Computed values

## LiBiO3 (space group R-3c), (11-20) surface, 10.9 Å film
DFT (PBE) results
EA: 7.20 eV

## zinc-blende CdTe (space group F-43m), (110) surface, 6.9 Å film
vdW-DF results
EA: 3.50 eV
measured: CdTe (zinc blende, F-43m): electron affinity 4.28 eV (300 K)

## CaMgC₄ (space group Cm), (010) slab, slab thickness = 3.7 Å
PBEsol+D3 results
EA: 3.59 eV

## Ga₂TeSe (space group Cm), freestanding sheet, 1L
r2SCAN+D3(BJ) results
remark: doubtful
EA: 3.66 eV

## MgO (space group Fm-3m), (001) surface, 8.5 Å film
r2SCAN+rVV10 results
EA: 1.43 eV
measured: MgO (Fm-3m): electron affinity 1 eV

## As2Se3 (space group P21/c), sheet, 1 layer
PBE+D3 results
EA: 3.58 eV

## Zn2SSe (space group R3m), (11-20) surface, 3.9 Å film
HSE06@PBE results
EA: 2.98 eV

## MoSSe (space group P3̄m1), freestanding sheet, 1L
rev-vdW-DF2 results
remark: doubtful
EA: 3.80 eV

## SrAlSnH (space group P3m1), (112̄0) slab, slab thickness = 4.5 Å
DFT (PBEsol) results
EA: 3.53 eV

## Ga₂Al₃As₅ (space group Imm2), (100) slab, slab thickness = 4.1 Å
DFT-LDA results
remark: doubtful: the k-points may have missed a band edge, or a crossing of bands
EA: 3.92 eV

## hawleyite (cadmium monosulfide), (110) slab, slab thickness = 10.5 Å
HSE06@PBE results
EA: 4.26 eV
measured: CdS (P63mc): electron affinity 4.8 eV (single crystal, photoemission)

## In₂GaAlSb₄ (space group R3m), (112̄0) slab, slab thickness = 9.1 Å
DFT (PBE) results
EA: 3.88 eV

## ScVAs₂Br₂ (space group Pm), freestanding sheet, 1L
rev-vdW-DF2 results
remark: doubtful
EA: 4.99 eV

## WRuO₄ (space group P4̄2₁m), (100) slab, slab thickness = 4.8 Å
DFT (PBE) results
EA: 4.92 eV

## Sn₂ZnO₃ (space group P2₁/m), freestanding sheet, 1L
PBE+D3(BJ) results
EA: 2.91 eV

## Si3Ge2Sn (space group Imm2), (010) surface, 8.1 Å film, hydrogen-capped
DFT (PBE) results
EA: 3.32 eV

## akimotoite (magnesium metasilicate), (112̄0) slab, slab thickness = 4.8 Å
DFT (PBE) results
EA: 3.03 eV

## CdI2-type magnesium diiodide, freestanding sheet, 3 ML
HSE06+D3(BJ) results
EA: 2.46 eV

## SnO (tin(II) oxide) (space group Pnma), freestanding sheet, 3 ML
rVV10 results
EA: 3.32 eV
measured: SnO (P4/nmm): electron affinity 3.8 eV (printed film about 4 nm thick, UPS)

## Bi₂Te₂S (space group R3̄m), freestanding sheet, 2 ML
PBE0@PBE results
EA: 4.19 eV

## MnBi₂Te₄, freestanding sheet
r2SCAN meta-GGA results
EA: 4.00 eV

## InTe (indium(II) telluride), Sb-for-Te substitution in a sheet, 1 out of 18
HSE06 hybrid DFT results
EA: 4.97 eV

## wurtzite aluminium antimonide, (112̄0) slab, slab thickness = 6.5 Å
r2SCAN meta-GGA results
EA: 4.55 eV
measured: AlSb (cubic, F-43m): electron affinity 3.6 eV

## CrPS₄ (chromium phosphorus tetrasulfide) (space group C2/m), freestanding sheet, 2 ML
DFT-LDA results
EA: 5.29 eV

## Ge3Si (space group R3m), (11-20) surface, 9.9 Å film, hydrogen-capped
DFT (PBE) results
EA: 3.25 eV

## orthorhombic plumbous chloride, (100) slab, slab thickness = 7.5 Å
DFT (PBEsol) results
EA: 2.91 eV

## m-lithium zirconium oxide, (010) slab, slab thickness = 13.6 Å
DFT (PBE) results
EA: 2.48 eV

## 2H-SiGe, (101̄0) slab, H-passivated thin film, t = 10.2 Å
HSE06@PBE results
EA: 3.31 eV

## Al₂O₃ (aluminum(III) oxide) (space group R3̄), (112̄0) slab, slab thickness = 4.8 Å
HSE06@PBE results
EA: 3.15 eV
measured: Al2O3 (phase not stated): electron affinity 1.92 eV

## Sr₂ZrTiO₆ (space group I4/m), (100) slab, slab thickness = 5.6 Å
B3LYP results
EA: 1.17 eV

## KSbS₂ (space group C2/c), (001) slab, slab thickness = 11.7 Å
LAK results
EA: 3.15 eV

## Pb₂SnS₂Se (space group P3m1), (112̄0) slab, slab thickness = 4.3 Å
HSE06@PBE results
EA: 3.07 eV